Computed values

Within SOGGA11, AlGaBAs₃ in P3m1, #156 (-1.5% biaxial strain in the (0001) plane) is found to have an atomic volume of 19.2 Å³ per atom.
In the lab, unstrained Cr2Ti (P63/mmc) shows a volume of 14.05 Å³/atom (diffraction). Within revTPSS, C15 Cr₂Ti (-3% biaxial strain in the (001) plane) is found to have an atomic volume of 12.6 Å³ per atom.
Within r²SCAN, Mg₃BeTe₄ in Cm, #8 is found to have an atomic volume of 30.8 Å³ per atom.
Within vdW-DF2, Zn₂LaMg₂ in I4/mmm, #139 (-3% biaxial strain in the (110) plane) is found to have an atomic volume of 23.0 Å³ per atom.
PdIr₄ in I4/m, #87 was studied in HSE, where its atomic volume equals 14.1 Å³ per atom.
Within GGA-PBEsol, AgTl₄Br₃I₂ in C2/m, #12 is found to have an atomic volume of 34.3 Å³ per atom.
Within BEEF-vdW, PbAtI in Cm, #8 is found to have an atomic volume of 49.7 Å³ per atom.
Within r2SCAN-L, BaInGa3 in I-4m2 (+3% biaxial strain in the (001) plane) is found to have an atomic volume of 25.4 Å³ per atom.
Within r²SCAN, MnTi₇Ge₄ in C2/m, #12 (+1.6% biaxial strain in the (001) plane) is found to have an atomic volume of 15.9 Å³ per atom.
WMo3Se8 in P-6m2 (-1.5% uniaxial strain along [11-20]) was studied in HSE06+D3(BJ), where its atomic volume equals 18.7 Å³ per atom.
Within GGA-PBEsol, Al₂BaSiSe₆ in P1, #1 (+2.4% biaxial strain in the (010) plane) is found to have an atomic volume of 26.6 Å³ per atom.
Hf3Zn2In in P4/mmm was studied in LAK, where its atomic volume equals 19.8 Å³ per atom.
As measured, NiY (Pnma) has a volume of 20.34 Å³/atom (diffraction). Within SevenNet-l3i5 (machine-learned potential), NiY in Pm3̄m, #221 is found to have an atomic volume of 19.7 Å³ per atom.
Within PET-OMat-S (machine-learned potential), AlNiRuSc in F4̄3m, #216 is found to have an atomic volume of 14.4 Å³ per atom.
ordered In₀.₅Al₀.₅P₀.₅Sb₀.₅ in R3m, #160 was studied in HSE, where its atomic volume equals 27.4 Å³ per atom.
FePtNi10 in C2/m (-1.6% uniaxial strain along [010]) was studied in HSE, where its atomic volume equals 11.7 Å³ per atom.
Within BEEF-vdW, SnPtMo2S8 in P-6m2 (remark: doubtful: it relaxed to a cell whose proportions differ from the given one's by over 8%) is found to have an atomic volume of 21.4 Å³ per atom.
ScBe₅ in P6/mmm, #191 was studied in SevenNet-l3i5 (machine-learned potential), where its atomic volume equals 10.4 Å³ per atom.
PtZnYGe₂ in F222, #22 was studied in r2SCAN+rVV10, where its atomic volume equals 17.8 Å³ per atom.
Within SevenNet-0 (machine-learned potential), CsOsF6 in R-3 is found to have an atomic volume of 19.0 Å³ per atom.
Within PET-OMat-S (machine-learned potential), ordered LaTa₀.₅Nb₁.₅Ru₂ in C222, #21 is found to have an atomic volume of 21.2 Å³ per atom.
Within AM05, trirutile Bi₂MgO₆ (+1% uniaxial strain along [001]) is found to have an atomic volume of 12.9 Å³ per atom.
As measured, Pt (Fm-3m) has a volume of 15.08 Å³/atom (diffraction). Within r²SCAN, Pt in P63/mmc is found to have an atomic volume of 15.3 Å³ per atom.
Ti₆BAs₂ in P6̄2m, #189 was studied in r²SCAN, where its atomic volume equals 14.8 Å³ per atom.